Simulation summary

r2SCAN+rVV10 run on hexagonal HfBaSe3 [No. 194] (remark: elastically unstable) finished: second-order elastic constant C11 = 84.3 GPa, second-order elastic constant C12 = 30.0 GPa, second-order elastic constant C13 = 13.4 GPa, second-order elastic constant C33 = 109 GPa, second-order elastic constant C44 = -13.0 GPa
r2SCAN meta-GGA run on orthorhombic PtNb3N [No. 63] finished: average atomic basin volume of niobium from Bader analysis = 13.9 Å³, average atomic basin volume of platinum from Bader analysis = 22.8 Å³, average atomic basin volume of nitrogen from Bader analysis = 10.1 Å³
r2SCAN meta-GGA run on orthorhombic Al6ZnAg [No. 38] finished: lightness (L*) = 93, redness (a*) = 1, CIE b* = -1, C* (CIELAB color) = 2
r2SCAN meta-GGA run on monoclinic ZnPt3Rh4 [No. 12] finished: average atomic basin volume of rhodium from Bader analysis = 14.0 Å³, average atomic basin volume of platinum from Bader analysis = 16.0 Å³, average atomic basin volume of zinc from Bader analysis = 10.1 Å³
HSE06 hybrid DFT run on tetragonal MnCrCaP2 [No. 119] finished: calculated bandgap energy = 0.00 eV
r2SCAN meta-GGA run on orthorhombic Sc2Ba2O5 [No. 55] finished: hole eff. mass (c direction) = 2.7 m0, effective mass of holes in the a direction = 6.0 m0, hole effective mass along [010] = 26 m0
r2SCAN meta-GGA run on tetragonal Ca4SiP4 [No. 137] finished: average atomic basin volume of calcium from Bader analysis = 14.2 Å³, average atomic basin volume of silicon from Bader analysis = 8.6 Å³, average atomic basin volume of phosphorus from Bader analysis = 35.7 Å³
r2SCAN meta-GGA run on rhombohedral AuPd2Sr [No. 166] finished: unscreened plasma energy of the conduction electrons = 3.02 eV, minimum Drude plasma frequency over polarization directions = 2.81 eV, position of the lowest plasmon resonance = 7.37 eV, negative of the ratio of the real to the imaginary part of the permittivity at 633 nm = 0.15, solar absorptance at zero transmittance = 44 %, fraction of daylight transmitted by a 10-nm-thick film = 25 %
r2SCAN+rVV10 run on C8H12FeKN8 [C2/c] finished: volume = 11.0 Å^3/atom; vs observed: volume = 11.71 Å³/atom (193 K, diffraction)
r2SCAN meta-GGA run on orthorhombic Ga4AgRhY2 [No. 38] finished: n(Y 4d) per atom summed over filled states = 2.1, centroid of the occupied Y 4d PDOS (E_F = 0) = -2.43 eV, n(Rh 4d) per atom summed over filled states = 8.4, centroid of the occupied Rh 4d PDOS (E_F = 0) = -2.30 eV, n(Ag 4d) per atom summed over filled states = 9.6, centroid of the occupied Ag 4d PDOS (E_F = 0) = -5.70 eV
r2SCAN meta-GGA run on tetragonal RhMgCa2Sr [No. 123] finished: Ca quadrupolar coupling constant C_Q (absolute value) = 4.15 MHz, highest-frequency Ca NQR line = 0.888 MHz, principal EFG component V_zz at the Mg site = -2.73 ×10²¹ V/m², quadrupole asymmetry parameter for magnesium = 0.00, Mg quadrupolar coupling constant C_Q (absolute value) = 13.2 MHz, highest-frequency Mg NQR line = 3.95 MHz
r2SCAN+U run on orthorhombic manganese orthostannate [No. 55] finished: hole eff. mass (c direction) = 1.1 m0, effective mass of holes in the a direction = 1.5 m0
r2SCAN meta-GGA run on orthorhombic Mn5SiP2 [No. 71] finished: d ln M/d ln V = 1.43, bulk modulus (K) = 66.2 GPa
r2SCAN+rVV10 run on orthorhombic SnLa3Sb [No. 65] finished: avg. Im ε_inter for λ from 800 to 2500 nm = 25
r2SCAN meta-GGA run on orthorhombic GaIrLa [No. 62] finished: Re(ε) at 633 nm = 1.2, absorptive part ε_2 of the complex permittivity for 633 nm light = 18
r2SCAN meta-GGA run on monoclinic K2Cu(SeO4)2·6H2O [No. 14] finished: bulk modulus = 25 GPa
r2SCAN+rVV10 run on trigonal antimony telluride [No. 164] finished: bulk modulus = 30 GPa; vs observed: Sb2Te3 (R-3m): bulk modulus = 30.2 GPa (powder, high-pressure X-ray diffraction)
r2SCAN meta-GGA run on monoclinic Fe3Ca8N8 [No. 12] finished: n(Fe 3d) per atom summed over filled states = 6.3, centroid of the occupied Fe 3d PDOS (E_F = 0) = -3.42 eV, n(N 2p) per atom summed over filled states = 4.6, centroid of the occupied N 2p PDOS (E_F = 0) = -3.33 eV
r2SCAN+U run on rhombohedral Ti3NbV2P6O24 [No. 146] finished: calculated bandgap energy = 0.63 eV
r2SCAN+rVV10 run on tetragonal Bi3SnZnLa2 [No. 115] finished: principal EFG component V_zz at the La site = -4.48 ×10²¹ V/m², quadrupole asymmetry parameter for lanthanum = 0.64, La quadrupolar coupling constant C_Q (absolute value) = 22.3 MHz, highest-frequency La NQR line = 4.58 MHz, principal EFG component V_zz at the Zn site = 1.24 ×10²¹ V/m², quadrupole asymmetry parameter for zinc = 0.00
r2SCAN+rVV10 run on orthorhombic AuMnCs2Se4 [No. 38] finished: total magnetic moment per atom = 0.00 μB/atom
r2SCAN meta-GGA run on tetragonal CuPd6Pa [No. 123] finished: bulk resistivity times mean free path along the axis where the product is largest = 25.9 ×10⁻¹⁶ Ω m²
r2SCAN shifted to the HSE06 gap + SOC run on monoclinic AlPbBrCl4 [No. 12] finished: refractive index n (λ → ∞) = 1.80, electronic part of the relative permittivity (ε_el) = 3.24, RI at 589 nm = 1.85, zero-frequency electronic birefringence Δn(0) = 0.092, birefringence (λ = 589 nm) = 0.108, reciprocal dispersive power = 20
r2SCAN meta-GGA run on monoclinic RbSbB2O6 [No. 9] finished: n(B 2p) per atom summed over filled states = 1.1, boron 2p band centre (filled states only, valence band top at zero) = -4.80 eV, n(O 2p) per atom summed over filled states = 5.0, oxygen 2p band centre (filled states only, valence band top at zero) = -2.77 eV
r2SCAN+rVV10 run on monoclinic Ba6Sb2AsTe [No. 14] finished: n(Te 5p) per atom summed over filled states = 5.4, centroid of the occupied Te 5p PDOS (E_F = 0) = -3.38 eV
HSE06 hybrid DFT run on Na3Nd2TbSe6 [C2/m] (remark: 4f levels left out) finished: calculated E_g^dir = 2.95 eV
r2SCAN meta-GGA run on tetragonal SnPt9Y2 [No. 123] finished: n(Y 4d) per atom summed over filled states = 2.2, centroid of the occupied Y 4d PDOS (E_F = 0) = -3.37 eV, n(Pt 5d) per atom summed over filled states = 9.0, centroid of the occupied Pt 5d PDOS (E_F = 0) = -3.12 eV, n(Sn 5s) per atom summed over filled states = 1.4, centroid of the occupied Sn 5s PDOS (E_F = 0) = -7.99 eV
r2SCAN meta-GGA run on tetragonal SnPdCu2S4 [No. 121] finished: modulus of the Pd atomic spin moment with SO coupling = 0.20 μB, total spin moment (SOC included) = 0.57 μB per formula unit
r2SCAN + SOC run on hillite Ca2Zn(PO4)2·2H2O finished: spin splitting ΔE_VB = 0.00 meV, coefficient α of the SOC-induced valence-band spin splitting = 0.00 eV Å, conduction band spin-splitting energy = 0.00 meV, spin-splitting parameter α of the conduction band = 0.00 eV Å
r2SCAN+rVV10 run on triclinic C2H12F6N2O6P2U2 [No. 2] finished: second-order elastic constant C44 = 23.7 GPa, second-order elastic constant C55 = 11.3 GPa, second-order elastic constant C66 = 25.5 GPa, second-order elastic constant C14 = -6.9 GPa, second-order elastic constant C15 = 7.0 GPa, second-order elastic constant C16 = -6.5 GPa
r2SCAN meta-GGA run on orthorhombic Ac2LiCsO4 [No. 63] finished: enthalpy of formation = -2.85 eV/atom
HSE06 hybrid DFT run on monoclinic NaK2RbI4 [No. 10] finished: calculated bandgap energy = 4.76 eV